We ran DFT (LDA) on layered perovskite Sr2MoO4 (I4/mmm) (+2.4% uniaxial strain along [100]) and found that its electronic density of states near the Fermi level (within about 0.2 eV) is 0.414 states/eV per atom. We ran DFT-PBE on tin (Pm-3m) and found that its volume is 29 Å3/atom. When Sn (I41/amd) is measured, the volume is 27.06 Å³/atom (298 K, diffraction). We ran DFT-PBE on chalcopyrite ZnGeAs2 (I-42d) (+1.5% uniaxial strain along [001], other dimensions held) and found that its lowest ω_opt(Γ) (< 0 if imaginary) is 67.13 cm⁻¹. When Al4P3As (Amm2) ([010] axis strained uniaxially by -1.2%) is calculated with DFT-PBEsol, the lowest ω_opt(Γ) (< 0 if imaginary) is 79.41 cm⁻¹, the mean high-frequency relative permittivity is 8.578 and the n_avg (long-wavelength limit, mean over directions) is 2.929. When calcium selenate (F-43m) is calculated with SevenNet-l3i5 (machine-learned potential), the lowest ω_opt(Γ) (< 0 if imaginary) is -243.1 cm⁻¹. When hafnium silicon selenide (P4/nmm) is calculated with PBE+D3(BJ)-ATM+SOC, the lowest ω_opt(Γ) (< 0 if imaginary) is 92.98 cm⁻¹. We ran DFT (LDA) on nickel thiophosphate (C2/m) (+1% (001) biaxial strain, out-of-plane dimension fixed) and found that its maximum spin magnetic moment on a single atom is 0.934 Bohr magnetons, its strain energy per atom is 2.293 meV/atom and its average in-plane stress (tensile positive) is 2.118 GPa. In the lab, unstrained NiPS3 (monoclinic layered honeycomb, C2/m) shows an ordered moment of 1.05 μB (for Ni, quoted from earlier experiment). When Al2InGaO6 (P-6m2) is calculated with SCAN (remark: doubtful: it includes the strain energy of another functional's geometry), the formation energy from the elements is -2.3 eV atom⁻¹. We ran HSE06@PBE on Na2PdC2 (P-3m1) and found that its theoretical min. direct gap is 1.733 eV. Measurements on Na2PdC2 (P-3m1) find a smallest direct gap of 2.09 eV (powder, diffuse reflectance). When a two-dimensional (2D) nanosheet of NaF2 is calculated with DFT-PBEsol (remark: doubtful), the electron work function is 6.3 eV. When MnPtGa (P63/mmc) (-2.4% (0001) biaxial strain, out-of-plane dimension fixed) is calculated with optB86b-vdW, the theoretical band gap is 0.0 eV. When YSc2InN4 (Pmm2) (+2% biaxial strain in the (001) plane) is calculated with WC, the theoretical band gap is 0.6 eV. When copper iodide (Fm-3m) is calculated with PBE+D2, the volume is 22 Å3/atom. Experiment gives CuI (F-43m) a volume of 27.74 Å³/atom (diffraction). When magnesium germanium arsenide (R-3m) is calculated with DFT-HSE06, the theoretical band gap is 0.0 eV. We ran DFT (LDA) on Ta3VO10 (Pm) and found that its theoretical min. direct gap is 1.642 eV. We ran SevenNet-0 (machine-learned potential) on TiVO3 (R-3) (under biaxial strain of +1% in the (0001) plane) (remark: not the ground state) and found that its volume is 11 Å3/atom. When Sn2CdZnO4 (P4/mmm) is calculated with WC (remark: doubtful: it includes the strain energy of another functional's geometry), the formation energy from the elements is -0.9 eV atom⁻¹. We ran PBE0@PBE on SnSi2 (Imm2) and found that its theoretical min. direct gap is 1.861 eV. When PbZnS2 (R3m) is calculated with HSE06@PBE, the theoretical band gap is 1.5 eV. When SbGa2AlN4 (P-42m) is calculated with DFT-PBEsol, the lowest ω_opt(Γ) (< 0 if imaginary) is 99.94 cm⁻¹. We ran GFN1-xTB (tight binding) on Ga4P2AsSb (Cm) and found that its lowest ω_opt(Γ) (< 0 if imaginary) is 37.63 cm⁻¹. When W2GeSi3 (P2/m) is calculated with DFT-PBEsol, the formation energy from the elements is -0.3 eV atom⁻¹. We ran DFT-r2SCAN on WTi3 (R-3m) and found that its formation energy from the elements is 0.1 eV atom⁻¹. When Al3InB2N6 (P1) is calculated with MS2 (remark: doubtful: it includes the strain energy of another functional's geometry), the formation energy from the elements is -1.0 eV atom⁻¹. We ran PBEsol+D3(BJ) on Al3P2As (P3m1) and found that its theoretical min. direct gap is 2.385 eV. When HfNbCr2Mo4 (P4/mmm) (cell parameters taken from HfNbW2Mo4) is calculated with DFT-r2SCAN (remark: doubtful: the average over energy may be far from the value at the Fermi level itself, and can even change the other way), the electronic density of states near the Fermi level (within about 0.2 eV) is 0.732 states/eV per atom. When Na2NiO2 (Cmc21) is calculated with AM05, the volume is 12 Å3/atom. When Na2NiO2 (Cmc21) is measured, the volume is 11.84 Å³/atom (diffraction). When TaNbS5 (I4mm) is calculated with PET-OMat-S (machine-learned potential), the formation energy from the elements is -0.5 eV atom⁻¹. When ZrSnS3Se (P3m1) (at 4.5 GPa) is calculated with PBE+D3(BJ), the theoretical min. direct gap is 1.236 eV. We ran DFT-PBEsol on Pt2GeSi (Pmc21) and found that its volume is 16 Å3/atom. When K2PtC2 (P-3m1) ([11-20] axis strained uniaxially by +2%) is calculated with HSE06@PBE, the theoretical band gap is 1.7 eV. We ran r2SCAN0 on manganese selenate (Cmcm) (FM state) and found that its maximum spin magnetic moment on a single atom is 4.615 Bohr magnetons. In the lab, MnSeO4 (α, NiSO4 type, Cmcm) shows an ordered moment of 4.76 μB (for Mn, 5 K, neutron diffraction).